Calculated properties

hexagonal Sn3PdTc2Pa3 [P-62m, No. 189] by r2SCAN -> Fermi velocity v_F 1.84 10⁵ m/s
rhombohedral Sn2PbAs2 [R-3m, No. 166] by vdW-DF3-opt2 -> density 7.35 g cm⁻³, energy relative to the most stable decomposition products -10 meV atom⁻¹, total DOS at the Fermi energy 0.29 per eV per atom
Ni2In-type CaF2 [P63/mmc, No. 194] by r2SCAN -> magnetic moment per atom 0.00 μB/atom
cubic HfSi [F-43m, No. 216] by HSEsol -> atomic volume 27.3 Å3/atom [experimental value: HfSi (Pnma): volume 16.97 Å³/atom (diffraction)]
rock-salt MgS by r²SCAN+U+rVV10 -> atomic volume 17.5 Å3/atom [experimental value: volume 17.61 Å³/atom (diffraction)]
tetragonal SnCs2Ge [P-42c, No. 112] by r2SCAN -> enthalpy of formation -0.36 eV atom⁻¹
cubic IrYTe [F-43m, No. 216] by r²SCAN+rVV10 -> magnetic moment per atom 0.00 μB/atom
tetragonal Sn2Cu2Li3Na [I-42d, No. 122] by r2SCAN -> atomic volume 16.5 Å3/atom
triclinic NbAlMnO5 [P-1, No. 2] by r²SCAN+U -> enthalpy of formation -2.86 eV atom⁻¹
MnGeO4 [Cmmm], temperature: 300 by r2SCAN -> four-phonon scattering fraction for heat-carrying modes at 300 K from the Boltzmann transport equation with r2SCAN 3.7 %, phonon mean-free-path at a normalised accumulated thermal conductivity of 0.5 at 300 K (Peierls–Boltzmann equation, r²SCAN) 73.4 nm
tetragonal InLi3P2 [I-42d, No. 122] by HSE06 -> calculated bandgap 2.05 eV [experimental value: InLi3P2 (I41/acd): band gap 1.99 eV (powder, UV-Vis reflectance)]
cubic NiFe3 [Fm-3m, No. 225], (110) surface plane by r2SCAN -> vacuum work function 4.82 eV